DFT results

Q: What does HISS give for the V5Cr4Zn(110) surface [No. 123] (4.1 Å film)?
A: The theoretical band gap is 0.00 eV.

Task: estimate the r2SCAN meta-GGA result for Co3PtAl4 [No. 146].
Answer: theoretical band gap 0.00 eV

Q: What does HSEsol give for KNa2YBr6 [No. 146]?
A: The theoretical band gap is 5.64 eV.

Task: estimate the HSE06 hybrid DFT result for a (001) film of AgNiO2 (about 7 Å thick (on the ordered crystal's own axes), with Au for the outermost Ag).
Answer: theoretical band gap 0.00 eV

Q: What does DFT (PBEsol) give for the clinopyroxene NaScGe2O6(001) surface (5.3 Å film)?
A: The theoretical band gap is 2.31 eV.

Task: estimate the HSE06 hybrid DFT result for Ti3MoCo2SiGe2 [Pm].
Answer: theoretical band gap 0.00 eV

Task: estimate the HISS result for V4Cr5 [No. 139].
Answer: theoretical band gap 0.00 eV

Task: estimate the HISS+SOC result for the TaRh2Zn(100) surface [No. 139] (8.1 Å film).
Answer: theoretical band gap 0.00 eV

Q: What does HSE03 give for the (100) surface of Sr2Sb [I4/mmm] (12.4 Å film)?
A: The theoretical band gap is 0.00 eV.

Measurements on bulk AuIn2 (Fm-3m) find a band gap of 0 eV (a metal, no gap).
Task: estimate the HSE06 hybrid DFT result for the fluorite-type AuIn2(311) surface (9.9 Å film).
Answer: theoretical band gap 0.00 eV

Task: estimate the mBEEF result for the magnesium sesquicarbide(100) surface [No. 12] (4.7 Å film).
Answer: theoretical band gap 1.81 eV

Q: What does r2SCAN meta-GGA give for the (11-20) surface of ZnGaAsS [R3m] (17.6 Å film)?
A: The theoretical band gap is 1.82 eV.

Task: estimate the GW (G0W0@r2SCAN) result for AuRhGeSe4 [No. 74] (remark: doubtful).
Answer: theoretical band gap 0.67 eV

Task: estimate the HSEsol result for Zr4CuGa [No. 124].
Answer: theoretical band gap 0.00 eV

Q: What does HSE06 hybrid DFT give for CaYO2Cl [C2/m]?
A: The theoretical band gap is 5.55 eV.

Task: estimate the mTASK result for Rb2OsO2F4 [C2/m].
Answer: theoretical band gap 2.10 eV

Q: What does HSE06 hybrid DFT give for Li3AgHg2Si2Se8 [No. 1]?
A: The theoretical band gap is 1.85 eV.

Q: What does HSE06 hybrid DFT give for SrCaZnS3 [Cmcm]?
A: The theoretical band gap is 3.46 eV.

Task: estimate the HSE06 hybrid DFT result for TlPbBr3 [No. 63].
Answer: theoretical band gap 3.28 eV

Task: estimate the M06-HF result for Ir4Bi4Te3S [R3].
Answer: theoretical band gap 4.89 eV

Task: estimate the r2SCAN meta-GGA result for Co2NiPt3Si6 [Pm].
Answer: theoretical band gap 0.00 eV

Q: What does DFT (PBEsol) give for Ca6SeTe4S [No. 12]?
A: The theoretical band gap is 1.30 eV.

Q: What does DFT (PBEsol) give for the HfTaCN(11-20) surface [No. 166] (7.9 Å film)?
A: The theoretical band gap is 0.00 eV.

Q: What does HSE06 hybrid DFT give for the (001) surface of Rb2PdH2 [I4/mmm] (6.3 Å film) (remark: doubtful)?
A: The theoretical band gap is 1.58 eV.